With r2SCAN meta-GGA, we obtain for the ScIr3Si7 (11-23) surface (R-3c, #167) (outermost layer Si, subsurface Sc) an E_vac − E_F of 4.56 eV.
Calculations on Bi2TeS5 (Cmcm, #63) with r2SCAN+rVV10 yield an E_exf per unit area of 23.5 meV/Å^2, an exfoliation energy per atom of 102 meV atom⁻¹ and an interlayer binding energy for an energetically more favourable stacking of 25.0 meV/Å^2.
Calculations on the Ba5SrAu5 (010) surface (C2/m, #12) (outermost layer Ba5SrAu5, subsurface Ba5SrAu5) with r2SCAN meta-GGA yield a direction-averaged surface stress (tensile positive) of 0.3 N/m.
Calculations on the β-protactinium hydride (210) surface (Pm-3n, #223) (outermost layer 2 H, subsurface H) with r2SCAN meta-GGA yield an E_vac − E_F of 2.88 eV.
With PBE0, we obtain for the (O_i + Si_La) complex in A-lanthanum sesquioxide a pairing energy (positive = bound) for (Si_La–O_i)^{••} from Si_La^{•} + O_i^{•} of 0.33 eV, a pairing energy (positive = bound) for (Si_La–O_i)^{•} from Si_La^{•} + O_i^{×} of -0.19 eV and a pairing energy (positive = bound) for (Si_La–O_i)′ from Si_La^{•} + O_i′′ of 1.04 eV.
Calculations on vanadium(IV) sulfide (VS2) (P63/mmc, #194) with r2SCAN+rVV10 yield an E_exf per unit area of 21.7 meV/Å^2, an exfoliation energy per atom of 63 meV atom⁻¹, a single-layer ionization energy (IE) of 6.30 eV and an electron affinity of the monolayer of 5.82 eV.
With r2SCAN meta-GGA, we obtain for a random substitutional alloy of Zn0.636Cd0.364S (F-43m, #216) a ΔH_mix of 15.9 meV atom⁻¹, an Ω (regular solution model) of 0.138 eV per shared site, a crystal density of 4.42 g/cm³ and a (V − V_Vegard)/V_Vegard of -0.2 %.
With r2SCAN meta-GGA, we obtain for the BiMg2VO6 (221) surface (Cmcm, #63) (outermost layer half a plane of O, subsurface half a plane of O and O, from the bulk band edges) an ionization potential (IP) of 7.28 eV.
Calculations on the (010) surface of InSbS (Cm) (ending in InSbS over InSbS, from the bulk band edges) with r2SCAN+rVV10 yield a CBM depth below vacuum of 4.13 eV.
Calculations on the (101) surface of Ba(NO3)Cl (Pnma) (ending in Cl over Ba, from the bulk band edges) with HSE06 hybrid DFT yield a CBM depth below vacuum of 3.36 eV.
Calculations on the KYGeS4 (001) surface (P21, #4) (outermost layer K, subsurface S, from the bulk band edges) with r2SCAN+rVV10 yield an ionization potential (IP) of 4.36 eV.
Calculations on a random substitutional alloy of Hg0.886Zn0.114Se (F-43m, #216) with r2SCAN+rVV10 yield a ΔH_mix of 4.8 meV atom⁻¹, an Ω (regular solution model) of 0.094 eV per shared site, a crystal density of 7.80 g/cm³ and a (V − V_Vegard)/V_Vegard of -0.3 %.
Calculations on Pb on Bi's site in orthorhombic BiSbSe3 (Pnma) (in the growth that favours it most) with r2SCAN+rVV10 with HSE06 band edges yield a ΔH_f (E_F = E_VBM + E_g/2) of 0.15 eV.
With r2SCAN+rVV10 with HSE06 band edges, we obtain for the point defect H_i in Zn2TeSe (P-4m2, #115) (growth conditions giving the lowest defect formation energy) a ΔH_f (E_F = E_VBM + E_g/2) of 2.02 eV.
With HSE06 hybrid DFT, we obtain for the rutile titanium(IV) oxide (100) surface (P42/mnm, #136) (outermost layer O, subsurface Ti, from the bulk band edges) an ionization potential (IP) of 8.54 eV. When TiO2 (P42/mnm) is measured, the ionisation energy is 8.2 eV ((110) face).
Calculations on the metavariscite AlPO4·2H2O (010) surface (outermost layer H, subsurface O and OH, from the bulk band edges) with r2SCAN meta-GGA yield an ionization potential (IP) of 7.84 eV.
With r2SCAN meta-GGA, we obtain for the (110) surface of Ca2V2O7 (P-1) (ending in 2 O over Ca) an E_surf of 0.58 J/m2.
With r2SCAN meta-GGA, we obtain for the ScPdZn (130) surface (Cmcm, #63) (outermost layer Pd, subsurface Sc) an E_surf of 1.31 J/m2.
Calculations on the (Ta_Zr + Ca_Zr) complex in monoclinic zirconium(IV) oxide (P21/c, #14) with HSE06 hybrid DFT (remark: the host may rearrange around Ca_Zr–Ta_Zr(+1)) yield a (+1/−1) thermodynamic transition level above the valence band edge of 1.09 eV and a (+1/−1) thermodynamic transition level below the conduction band edge of 4.11 eV.
Calculations on the point defect C_P in BeCdGe2P4 (I-4, #82) (growth conditions giving the lowest defect formation energy) with r2SCAN with HSE06 band edges yield a ΔH_f (E_F = E_VBM + E_g/2) of 2.04 eV.
With r2SCAN meta-GGA, we obtain for the Y2MgCu2 (201) surface (P4/mbm, #127) (outermost layer Cu, subsurface Y) an E_vac − E_F of 3.42 eV.
With r2SCAN+rVV10 with HSE06 band edges, we obtain for the point defect Fe_Mg in BaMg2Bi2 (P-3m1, #164) a number of unpaired electrons in the +1 charge state of 5, a number of unpaired electrons in the 0 charge state of 4 and a number of unpaired electrons in the -1 charge state of 3.
With r2SCAN meta-GGA, we obtain for the (001) surface of DyMoO4Cl (C2/m) (ending in O over Mo) an out-of-plane displacement of outer oxygen atoms (positive away from the slab centre) of -0.09 Å.
With r2SCAN meta-GGA, we obtain for the (V_O + V_O) complex in disilicon dinitride oxide (Si2N2O) (Cmc21, #36) (remark: v_O–v_O(+4) may not be converged) a (+4/+2) thermodynamic transition level above the valence band edge of -0.28 eV.